| Formula | Space group | Case | Theory | Remark | Result | experimental value |
|---|---|---|---|---|---|---|
| Ga1 Ni8 | #139 | - | HSE06 | - | density of states within about 0.2 eV of the Fermi level 0.238 states/eV per atom; spin polarisation near the Fermi level -17.84 %; largest spin moment on one atom 0.833 μB | - |
| Nb4B2SnGe | P-6m2 | - | HSE06 | - | density of states within about 0.2 eV of the Fermi level 0.456 states/eV per atom | - |
| Al2 As3 Ga2 Sb1 | #25 | under biaxial strain of -0.75% in the (001) plane | MACE-MPA-0+D3(BJ) (machine-learned potential) | - | lowest optical phonon at the zone centre (negative if imaginary) 57.13 cm⁻¹ | - |
| alpha-PbO2-type GeO2 | Pbcn | -1.5% biaxial strain in the (001) plane | HSEsol | - | calculated smallest direct gap 4.137 eV | unstrained GeO2 (rutile, P42/mnm): optical gap 5.35 eV (direct-allowed transition) |
| MgTe | F-43m | -1.2% uniaxial strain along [001] | DSH | - | calculated band gap 3.69 eV | unstrained MgTe (F-43m): band gap 3.6 eV |
| Sn3Se4Te2 | P3m1 | at 3 GPa | MS-PBEl | - | calculated band gap 0.00 eV | - |
| ordered Mg0.5Cd0.5Te | #115 | - | PBEsol | - | lowest optical phonon at the zone centre (negative if imaginary) 42.62 cm⁻¹; mean lattice thermal conductivity at 300 K 4.894 W/(m K); lattice thermal conductivity across the c axis at 300 K 5.021 W/(m K); lattice thermal conductivity along the c axis at 300 K 4.641 W/(m K); mean lattice thermal conductivity at 300 K with a single isotope of each element 4.985 W/(m K) | - |
| Ni1 Sn1 | #221 | - | SevenNet-0 (machine-learned potential) | without LO-TO splitting | top optical phonon 94 cm⁻¹ | - |
| Ca1 Na2 S1 Sn1 Te3 | #8 | under biaxial strain of +2% in the (100) plane | PBEsol | doubtful | static permittivity 7.9 | - |
| 2H-chromium disulfide | #194 | - | optPBE-vdW | - | volume 17.1 Å³ per atom | - |
| Cu2 Ge1 Te4 Zn1 | #82 | +1% strain applied along the [100] axis | HSE06 | - | calculated smallest direct gap 0.718 eV | - |
| Ag1 Al1 Zr2 | #139 | - | PBEsol | - | elastic constant C44 78.70 GPa; Drude plasma energy (mean over directions) 5.109 eV; Drude plasma energy (in the basal plane) 5.551 eV; Drude plasma energy (along c) 4.086 eV; resistivity times mean free path, ρλ (mean over directions) 9.167 10⁻¹⁶ Ω m²; resistivity times mean free path, ρλ (in the basal plane) 7.688 10⁻¹⁶ Ω m² | - |
| Mn2SnSe4 | Cmmm | - | HISS | - | net moment 0.00 μB per atom | - |
| half-Heusler ScPtBi | - | - | PET-OMAD-S (machine-learned potential) | - | energy of formation -0.96 eV per atom | - |
| AgGa2AsTe2 | I-4m2 | - | PBEsol | - | lowest optical phonon at the zone centre (negative if imaginary) 31.45 cm⁻¹ | - |
| As3 Ga7 P3 Sb1 | #160 | +2.4% strain along [0001], no Poisson relaxation | MACE-MPA-0 (machine-learned potential) | - | lowest optical phonon at the zone centre (negative if imaginary) 31.96 cm⁻¹ | - |
| Cr3 N1 | #187 | - | r2SCAN | doubtful | density of states within about 0.2 eV of the Fermi level 0.813 states/eV per atom; mean Fermi velocity 2.306 10⁵ m/s; spin polarisation near the Fermi level 37.05 %; largest spin moment on one atom 2.528 μB | - |
| Ba2 La1 O6 Ru1 | #148 | -2% strain applied along the [11-20] axis | PBEsol | not the ground state | largest spin moment on one atom 1.664 μB; energy relative to the unstrained cell 0.042 meV/atom; uniaxial stress, positive in tension -0.505 GPa | unstrained Ba2 La1 O6 Ru1 (P-1): ordered moment 1.96 μB (powder, for Ru, neutron diffraction) |
| LiFeSeS | I212121 | - | HSE06 | not the ground state; doubtful | calculated band gap 0.00 eV | - |
| Al1 N1 Y3 | #221 | - | LDA | - | volume 20.5 Å³ per atom | - |
| Pb5 S4 Se2 Sn1 | #164 | under biaxial strain of -1.2% in the (11-20) plane | SevenNet-l3i5 (machine-learned potential) | - | lowest optical phonon at the zone centre (negative if imaginary) -42.97 cm⁻¹ | - |
| Sn1 Ti6 Zn1 | #200 | - | r2SCAN | - | energy of formation -0.21 eV per atom | - |
| Ni4N | Pm-3m | +1.2% biaxial strain in the (001) plane | MS-B86bl | - | energy relative to the unstrained cell 3.598 meV/atom; mean in-plane stress, positive in tension 4.703 GPa | - |
| F2 O6 P2 Te1 | #147 | - | HSE06+D3 | without LO-TO splitting | top optical phonon 1090 cm⁻¹ | - |